Computed values

Task: estimate the r2SCAN meta-GGA result for yttrium iron boride (YFe₄B₄) (space group P4₂/n).
Answer: mean atoms-in-molecules (AIM) charge on Y 1.78 e, mean atoms-in-molecules (AIM) charge on Fe 0.25 e and mean atoms-in-molecules (AIM) charge on B -0.69 e

Q: What does r²SCAN+rVV10 give for ordered Mg₀.₅Hg₀.₅Se (space group Pmn2₁)?
A: The E_hull is 35 meV atom⁻¹, the cohesion energy is 2.82 eV atom⁻¹, the mass per unit volume is 5.79 g/cm³ and the spin-orbit-corrected formation energy per atom is -0.834 eV atom⁻¹.

Task: estimate the r2SCAN meta-GGA result for BaGaSi (space group P63/mmc).
Answer: worst-axis ρ0λ 59.7 ×10⁻¹⁶ Ω m²

Q: What does r2SCAN meta-GGA give for intermetallic Sc₂Zr₃Zn₂ (space group R3m)?
A: The incompressibility is 85 GPa.

In the lab, C9H7NaO7 (P-1) shows a volume of 10.08 Å³/atom (296 K, diffraction).
Q: What does r²SCAN+rVV10 give for C₉H₇NaO₇ (space group P1̄)?
A: The mean atomic volume is 9.6 Å^3/atom.

Task: estimate the r2SCAN meta-GGA result for CaPd9In2 (space group P4/mmm).
Answer: absorption cross section per unit volume of a small sphere in water from 400 to 700 nm 18 μm²/μm³ and absorption cross section per unit volume of a small sphere in water from 700 to 1350 nm 5.4 μm²/μm³

Q: What does r2SCAN meta-GGA give for barium magnesium silicide (BaMg₂Si₂) (space group P2₁/m)?
A: The per-atom electron population of the occupied Ba(5p) states is 6.0, the occupied Ba 5p band center relative to the Fermi level is -13.53 eV, the per-atom electron population of the occupied Si(3p) states is 4.0 and the occupied Si 3p band center relative to the Fermi level is -2.08 eV.

Q: What does r²SCAN+rVV10 give for indium aluminum sulfide (InAlS₃) (space group Cmc2₁)?
A: The incompressibility is 46 GPa.

Q: What does r2SCAN meta-GGA give for α-Cu₂BaSe₂?
A: The mean Ba Bader volume is 25.3 Å3, the mean Cu Bader volume is 14.6 Å3 and the mean Se Bader volume is 26.9 Å3.

Task: estimate the r²SCAN+U result for FeGaTeO6 (space group P-31c).
Answer: slope of Eg versus pressure 20.4 meV/GPa, calculated hydrostatic deformation potential of the gap (dE_g/dlnV) -3.76 eV, calculated derivative of the smallest direct gap with respect to ln V -3.76 eV, d(log moment)/d(log volume) 0.00 and bulk modulus 184 GPa

Task: estimate the HSE06 hybrid DFT result for zirconium niobium sulfide (Zr₂NbS₆) (space group C2/m).
Answer: calculated band-gap energy 0.08 eV

Task: estimate the HSE06 hybrid DFT result for sodium thallium ruthenium bromide (NaTlRuBr₆) (space group C2).
Answer: calculated band-gap energy 1.20 eV

Task: estimate the r2SCAN meta-GGA result for ScIrPtSn (space group F-43m).
Answer: per-atom electron population of the occupied Sn(5s) states 1.3, occupied Sn 5s band center relative to the Fermi level -8.94 eV, per-atom electron population of the occupied Sn(5p) states 2.8 and occupied Sn 5p band center relative to the Fermi level -4.65 eV

Task: estimate the r²SCAN+U result for RbNa2MoF6 (space group Pnnm).
Answer: E_hull 52 meV atom⁻¹ and mass per unit volume 3.60 g/cm³

Task: estimate the r2SCAN meta-GGA result for intermetallic Pt₂TiAl (space group Pmmm).
Answer: absolute local spin moment on Ti including SOC 0.53 μB

Q: What does HSE06 hybrid DFT give for lithium cadmium tungsten fluoride (LiCdWF₈) (space group I4̄)?
A: The calculated minimum direct band gap is 3.47 eV.